| Compound | Symmetry | Case | Functional | Remark | Result | experiment |
|---|---|---|---|---|---|---|
| MgTaIr₂ | P4/mmm | - | HSE | - | near-Fermi-level density of states (DOS, window half-width ≈ 0.2 eV) 0.410 states/eV per atom; Fermi-surface average of vF 7.216 10⁵ m/s | - |
| MgCuPd₂ | P4/mmm | - | rVV10 | - | volume per atom 15.0 Å3/atom | - |
| Sc₂InYN₄ | P4mm | - | MN12-SX | - | calculated E_gap 1.54 eV | - |
| Fe3Ga | Immm | +2% uniaxial strain along [010], other dimensions held | PET-OMat-S (machine-learned potential) | without LO-TO splitting | highest Γ-point phonon frequency 268 cm^-1 | - |
| AlNb₂C₂ | Immm | - | r2SCAN+SOC | - | formation energy -0.31 eV atom⁻¹ | - |
| BaSn₂ | P3̄m1 | - | HSE12s | - | volume per atom 35.8 Å3/atom | volume 34.65 Å³/atom (293 K, diffraction) |
| InAl3N3As | Pm | at 4 GPa | GGA-PBEsol | - | near-Fermi-level density of states (DOS, window half-width ≈ 0.2 eV) 0.072 states/eV per atom | - |
| Al₄AsBi₃ | Pmm2 | - | r²SCAN | doubtful: the gap is so narrow that the bands may be inverted | me* 0.03 m_0 | - |
| AgCuSi | P6̄m2 | - | SevenNet-0 (machine-learned potential) | doubtful: it relaxed to a cell whose proportions differ from the given one's by over 8% | frequency of the lowest Γ-point optical mode (negative values denote imaginary frequencies) 63.02 cm^-1 | - |
| Na₂HgBr₂Cl₂ | Cmmm | - | GGA-PBEsol | - | calculated E_gap 1.86 eV | - |
| LiTiPdTl | F4̄3m | - | GGA-PBEsol | - | calculated E_gap 0.56 eV | - |
| CoNi | Pm-3m | - | HISS | - | magnetization M 1.35 Bohr magnetons per atom | CoNi (alloy, Fm-3m): saturation moment per atom 1.235 μB (magnetic induction) |
| Mg₂CdP₂ | P3m1 | - | LDA | - | me* 0.23 m_0 | - |
| RbCs₄AuP₂ | R3̄m | - | r²SCAN | - | frequency of the lowest Γ-point optical mode (negative values denote imaginary frequencies) 28.94 cm^-1 | - |
| V₃Fe | Pm3̄n | biaxial ε∥ = -1.5%, (001) plane | PET-OMat-S (machine-learned potential) | - | strain energy per atom 8.092 meV/atom; mean biaxial stress (tension positive) -7.033 GPa | - |
| Sn₂TiSe₄Te₂ | C2/m | P = 4.5 GPa | HISS | - | near-Fermi-level density of states (DOS, window half-width ≈ 0.2 eV) 0.253 states/eV per atom | - |
| ZrTa₅Pt₂ | P4̄m2 | cell parameters taken from TiTa₅Pt₂ | WC | - | calculated E_gap 0.00 eV | - |
| MgCdTe₂ | R3m | - | HSE | - | volume per atom 34.5 Å3/atom | - |
| Ga₂At₃ | I4₁/amd | biaxial ε∥ = -0.75%, (110) plane | TPSS | doubtful | near-Fermi-level density of states (DOS, window half-width ≈ 0.2 eV) 0.149 states/eV per atom | - |
| Ba6Se3TeS2 | C2/m | -3% biaxial strain in the (001) plane | r²SCAN | - | volume per atom 35.2 Å3/atom | - |
| BaHgSe₂ | Amm2 | +2% [100] uniaxial strain | GGA-PBEsol | - | frequency of the lowest Γ-point optical mode (negative values denote imaginary frequencies) 26.22 cm^-1 | - |
| In₃PtSn₈ | Pm3̄m | - | SevenNet-l3i5 (machine-learned potential) | - | elastic constant C11 15.51 GPa; elastic constant C12 18.15 GPa; elastic constant C44 -3.00 GPa | - |
| LuSb2O4Cl | P4/mmm | +1.6% biaxial strain in the (100) plane | GGA-PBEsol | - | frequency of the lowest Γ-point optical mode (negative values denote imaginary frequencies) 67.09 cm^-1; average ε∞ 6.169; zero-frequency electronic refractive index (directional average) 2.484 | - |
| TaAl | Cmcm | - | r²SCAN | - | near-Fermi-level density of states (DOS, window half-width ≈ 0.2 eV) 0.451 states/eV per atom; Fermi-surface average of vF 5.321 10⁵ m/s | - |